DFT results

* tetragonal Hf4Pt4TlInSb2 (I-4): PET-OMat-S+D3(BJ) (machine-learned potential) volume 21 Å³ per atom
* trigonal IrNi4Ag3 (P3m1): PBEsol density 11.67 g/cm³, mean distance to the nearest neighbour 2.530 Å, lattice constant a 2.681 Å, lattice constant c 17.16 Å, mean distance from the Ni site to its 12 nearest neighbours 2.574 Å
* orthorhombic Ba3ZrTi2O9 (Amm2), +1% biaxial strain in the (001) plane: PBEsol longest distance from Ti to its first shell of neighbours 2.052 Å, strain normal to the (001) plane -0.601 %
* tetragonal FeCo2Ga3 (P4/mmm): r2SCAN (remark: doubtful: it relaxed to a cell whose proportions differ from the given one's by over 8%) volume 12 Å³ per atom
* tetragonal NaInSe2 (I-42d): PBEsol volume 30 Å³ per atom [measured: NaInSe2 (R-3m): volume = 23.79 Å³/atom (diffraction)]
* orthorhombic Ag2Al (Cmmm), +0.5% uniaxial strain along [010]: r2SCAN longest distance from Al to its first shell of neighbours 2.982 Å, mean transverse strain -0.186 %
* orthorhombic Zr2VGe6 (C222): HSEsol density of states within about 0.2 eV of the Fermi level 0.278 states/eV per atom
* Cu2AlBO4 (I-4): SevenNet-l3i5 (machine-learned potential) volume 10 Å³ per atom
* monoclinic PbSbSe2I (C2/m), at 3 GPa: PET-MAD-S 1.6+D3(BJ) (machine-learned potential) volume 30 Å³ per atom
* ZnNi5 (R32): HSE06 (remark: doubtful: the run may have ended in a false, metastable or unconverged electronic or spin state) net moment 0.6 μB per atom
* rhombohedral GaB4P5 (R3m), -1.5% biaxial strain in the (0001) plane: PBEsol calculated band gap 0.0 eV
* trigonal Au2In2Sb (P3m1), at 3 GPa: WC density of states within about 0.2 eV of the Fermi level 0.392 states/eV per atom
* monoclinic HfZrMo4O16 (C2), +1% biaxial strain in the (001) plane: r2SCAN lattice constant a 11.62 Å, lattice constant b 7.935 Å, lattice constant c 7.459 Å, density 5.239 g/cm³, mean distance to the nearest neighbour 1.831 Å, shortest distance from Hf to its first shell of neighbours 2.122 Å
* trigonal Ru2Mn (P-3m1), on the lattice of Fe2Mn: TM net moment 0.6 μB per atom
* C18H10Br2N2O4 (P21/c): PET-MAD-S 1.6+D3(BJ) (machine-learned potential) volume 11 Å³ per atom [measured: volume = 11.17 Å³/atom (298 K, diffraction)]
* tetragonal SrMoFeP2 (I-4m2): MS-PBEl energy of formation -0.7 eV per atom
* rhombohedral Cs3MoO3F3 (R3): HSE06 energy of formation -2.5 eV per atom
* trigonal Ga3AlSe2S2 (P3m1), -1.2% uniaxial strain along [1-100]: HSE06+D3 calculated smallest direct gap 2.701 eV, hole mass (harmonic mean over directions) 0.535 m_e, energy relative to the unstrained cell 1.113 meV/atom, uniaxial stress, positive in tension -1.217 GPa
* FeCu3C6N6 (P-31m): HSE06 (remark: doubtful: the run may have ended in a false, metastable or unconverged electronic or spin state) calculated band gap 0.0 eV
* orthorhombic Mn2CoSi3 (Cmmm): AM05 (remark: not the ground state) density of states within about 0.2 eV of the Fermi level 0.820 states/eV per atom, spin polarisation near the Fermi level -35.20 %, largest spin moment on one atom 1.477 μB
* monoclinic Ni3AgSb2Bi (Cm): MACE-MPA-0 (machine-learned potential) lowest optical phonon at the zone centre (negative if imaginary) 53.54 cm⁻¹
* orthorhombic RhPt5 (Cmmm): PBEsol volume 15 Å³ per atom
* tetragonal Sc2Ni9Ga (P4/mmm): HSE06 density of states within about 0.4 eV of the Fermi level 0.304 states/eV per atom, spin polarisation near the Fermi level -46.19 %, largest spin moment on one atom 0.629 μB
* orthorhombic TaGa2O4 (Imma): PBEsol volume 14 Å³ per atom
* CdHfO3 (R-3): r2SCAN energy of formation -2.8 eV per atom
* orthorhombic Co3PtAl4 (Pmmm): r2SCAN volume 12 Å³ per atom
* Hf4NiGaN2 (P-6m2): BEEF-vdW calculated band gap 0.0 eV
* NbSnPtTe6 (R3), +1% biaxial strain in the (0001) plane: optB88-vdW (remark: doubtful) density of states within about 0.2 eV of the Fermi level 0.476 states/eV per atom
* monoclinic K3NaAu2As2 (Pm), at 4 GPa: PET-OMAD-S (machine-learned potential) volume 24 Å³ per atom
* rhombohedral In3Ga4SbAs6 (R3m): r2SCAN density 5.429 g/cm³, mean distance to the nearest neighbour 2.507 Å, lattice constant a 4.192 Å, lattice constant c 72.04 Å, mean distance from the Sb site to its 4 nearest neighbours 2.658 Å
* RbMnSb (P4/nmm): HSE06 (remark: doubtful) hole mass (harmonic mean over directions) 0.559 m_e
* trigonal GaAlPAs (P3m1): LDA (VWN) hole mass (harmonic mean over directions) 0.181 m_e